formula & symmetry & system & theory & remark & result & lab value \\
\hline
Y2GeSnO7 & Cm, No. 8 & - & MACE-MPA-0 (machine-learned potential) & - & bulk modulus 96 GPa & - \\
Hf2ZrS2Se4 & - & 2D form, ε_yy = +2.25%, other strain components zero, y in-plane and ⊥ shortest lattice vector & DFT (r2SCAN) & - & hole mass (harmonic mean over directions) 0.229 m_e; energy relative to the unstrained cell 4.743 meV/atom; uniaxial stress, positive in tension 1.633 N/m & - \\
NaBiS2 & I41/amd & - & DFT-PBE & - & calculated smallest direct gap 0.965 eV & NaBiS2 (alloy, Fm-3m): band gap = 1.4 eV (nanostructure, optical absorption) \\
LaScFe4 & F-43m, No. 216 & - & RPBE & - & density of states within about 0.2 eV of the Fermi level 0.962 states/eV per atom; spin polarisation near the Fermi level -43.02 %; largest spin moment on one atom 2.120 μB & - \\
stannous sulfide (SnS) & Imm2, No. 44 & (010) plane strained biaxially by -2.4% & rev-vdW-DF2 & - & lattice constant a 4.013 Å; lattice constant b 5.841 Å; lattice constant c 4.020 Å; density 5.314 g/cm³; mean distance to the nearest neighbour 2.840 Å; shortest distance from S to its first shell of neighbours 2.840 Å & unstrained SnS (herzenbergite, Pnma): density = 5.22 g/cm³ \\
SnSiO4 & P63mc & - & DFT-PBE & doubtful: it includes the strain energy of another functional's geometry & formation energy -1.9 eV/atom & - \\
InAl2Sb3 & P3m1 & - & DFT-PBEsol & - & bulk modulus 50 GPa & - \\
In2Ga3Al3N8 & Pm & -1.5% biaxial strain in the (001) plane & DFT-PBEsol & - & volume 12 Å³/atom & - \\
ordered CoGe0.25Si0.75 & R3, No. 146 & under 7.5 GPa pressure & B3LYP & doubtful: the step to a band edge, which was taken from another method's bands, may not hold here & calculated smallest direct gap 0.596 eV & - \\
rutile zinc(II) fluoride & P4_2/mnm, No. 136 & +1.5% [001] uniaxial strain & DFT-PBE & - & static dielectric constant 8 & - \\
Ti4CN3 & Pm-3m & +0.5% uniaxial strain along [110] & GFN1-xTB (tight binding) & - & volume 9 Å³/atom & - \\
Al5N4As & I-4, No. 82 & - & DFT-PBE & - & mean electron effective mass 0.34 m_e & - \\
LaAgO3 & R-3c, No. 167 & starting from the R3c structure & revPBE & doubtful & density of states within about 0.2 eV of the Fermi level 0.251 states/eV per atom & - \\
Sr2TiRuO6 & P4/mbm, No. 127 & - & DFT-PBE & doubtful & spin polarisation near the Fermi level -24.52 %; largest spin moment on one atom 1.232 μB & - \\
Zr3Co8Al & R3m, No. 160 & -1.2% [0001] uniaxial strain & DFT-PBE & - & lattice constant a 4.851 Å; lattice constant c 23.45 Å; density 8.050 g/cm³; mean distance to the nearest neighbour 2.514 Å; shortest distance from Co to its first shell of neighbours 2.375 Å; longest distance from Co to its first shell of neighbours 2.869 Å & - \\
fcc copper & - & - & AM05 & - & density of states within about 0.2 eV of the Fermi level 0.302 states/eV per atom & - \\